Computed values

Rb<sub>2</sub>CaH<sub>4</sub> in #139 was studied in DFT-r2SCAN, where its mean atomic volume equals 21.2 Å3/atom. Experimentally, it has a volume of 21.43 Å³/atom (diffraction). Sb<sub>P</sub> in CuPS<sub>3</sub> in #136 (1 in 8) was studied in DFT-HSE06, where its calculated largest energy gap near the Fermi level equals 1.804 eV and its calculated HOMO-LUMO gap equals 1.804 eV. In experiments on undoped CuPS3 (P42/mnm), the band gap is 2.2 eV (298 K, UV-vis diffuse reflectance). BaZn in #221 was studied in vdW-DF3-opt1, where its DOS near E<sub>F</sub> (about ±0.2 eV) equals 0.776 states/eV per atom and its average band velocity magnitude at E<sub>F</sub> equals 6.049 10⁵ m/s. Within DFT-r2SCAN, Ba<sub>3</sub>MgGe<sub>2</sub> in #72 (remark: doubtful: the gap is so narrow that the bands may be inverted) is found to have an electron effective mass of 0.26 mₑ. Within DFT-PBEsol, neutral V<sub>Al</sub> (next to 3 N) in GaAlNAs in #8 (36-atom cell) (remark: doubtful: the result may have an error that comes from the set-up or the analysis) is found to have a mean radial shift ⟨Δr⟩ of the defect's first neighbours (negative if inward) of 0.379 Å. Ir<sub>5</sub>RhPt<sub>2</sub>Al<sub>8</sub> in #69 was studied in DFT (LDA) (remark: doubtful: it includes the strain energy of another functional's geometry), where its enthalpy of mixing ΔH<sub>mix</sub> from the Pmmm end members Rh<sub>3</sub>PtAl<sub>4</sub> and Ir<sub>3</sub>PtAl<sub>4</sub> equals 0.861 meV/atom. Neutral V<sub>Ta</sub> (next to 1 Cr, 9 Ta and 4 W) in Ta<sub>4</sub>WCr in #123 (24-atom cell, from the pure elements) was studied in DFT-PBEsol, where its energy of formation equals 4.13 eV. Within DFT-PBEsol, Sr<sub>2</sub>SbBr in #166 (remark: doubtful) is found to have an ε<sub>s</sub> of 15.1. Within DFT-PBEsol, HfTiAg<sub>2</sub> in #99 is found to have a DOS near E<sub>F</sub> (about ±0.2 eV) of 0.569 states/eV per atom, an average band velocity magnitude at E<sub>F</sub> of 4.076 10⁵ m/s, a modulus of rigidity (Hill average) of 57.66 GPa, a Hill-averaged Young's modulus of 151.0 GPa, an elastic stiffness c11 of 174.4 GPa and an elastic stiffness c12 of 111.0 GPa. Within DFT-PBEsol, a (001) slab of AuSnSb in #198 (10.0 Å film) is found to have a workfunction of 4.31 eV. VGeSb in #129 was studied in DFT-PBEsol, where its cell parameter a equals 3.607 Å, its lattice parameter c equals 7.804 Å, its ρ equals 8.025 g/cm³, its average nearest-neighbour interatomic distance equals 2.647 Å and its closest atom–atom distance equals 2.550 Å. A (11-20) slab of BaSrPtZn in #160 (6.7 Å film) was studied in DFT-PBEsol, where its surface energy per unit area equals 0.65 J/m2. Within PET-OMat-S (machine-learned potential), phi-AgIn<sub>2</sub> is found to have a mean atomic volume of 23.4 Å3/atom. In experiments on AgIn2 (I4/mcm), the volume is 22.17 Å³/atom (diffraction). the RbK5As2(11-20) surface in P3m1 (8.7 Å film) was studied in DFT-HSE06, where its E<sub>vac</sub> − E<sub>CBM</sub> equals 2.08 eV. WMoSSe3 in Pmm2 was studied in DFT-PBEsol, where its calculated largest energy gap near the Fermi level equals 0.878 eV and its calculated HOMO-LUMO gap equals 0.878 eV. Within r²SCAN+D3(BJ), a neutral Sn-on-S antisite (site 2 of 3) in Zr2SnS6 in P-3m1 (36-atom cell) is found to have a mean radial shift ⟨Δr⟩ of the defect's first neighbours (negative if inward) of 0.123 Å and a displacement d<sub>max</sub> of the most displaced host atom of 0.832 Å.